Simulation summary

Formula & Space group & Case & expt. & Functional & Result \\
\hline
YB6 & Pm-3m & +4.5% biaxial strain in the (001) plane, other dimensions held & - & PBE & average DOS within approximately ±0.2 eV of the Fermi level 0.136 states/eV per atom \\
cubic CaF$_2$ & - & external pressure of 10 GPa & - & LDA & directional harmonic mean hole mass ⟨1/m$_h$*⟩⁻¹ 1.741 m₀ \\
tetragonal As$_2$BGa & I$\bar{4}$2d & - & - & SevenNet-0 (machine-learned potential) & isotropic shear modulus μ (Hill approximation) 31.78 GPa; Young's modulus (Voigt–Reuss–Hill average) 84.31 GPa; elastic modulus C$_{11}$ 113.8 GPa; elastic modulus C$_{12}$ 68.42 GPa; elastic modulus C$_{13}$ 64.42 GPa; elastic modulus C$_{33}$ 107.1 GPa \\
tetragonal Ge$_2$Si$_2$TiW & P4mm & - & - & PBEsol & E$_f$ -0.3 eV/atom \\
trigonal CHfMoN & P3m1 & - & - & PET-OMAD-S (machine-learned potential) & isotropic shear modulus μ (Hill approximation) 161.5 GPa; Young's modulus (Voigt–Reuss–Hill average) 405.3 GPa; elastic modulus C$_{11}$ 488.8 GPa; elastic modulus C$_{12}$ 145.6 GPa; elastic modulus C$_{13}$ 145.9 GPa; elastic modulus C$_{33}$ 646.9 GPa \\
rhombohedral B$_2$PSb & R3m & (0001)-plane biaxial strain: +3%, cell clamped out of plane & - & HSE06@PBE & calculated minimum direct band gap 1.808 eV \\
wurtzite BP & - & external pressure of 2 GPa & - & WC & directional harmonic mean hole mass ⟨1/m$_h$*⟩⁻¹ 0.366 m₀ \\
BeO & Fm-3m & - & BeO (P63mc): volume 6.90 Å³/atom (diffraction) & PBE+D3(BJ) & volume per atom 6 Å^3/atom \\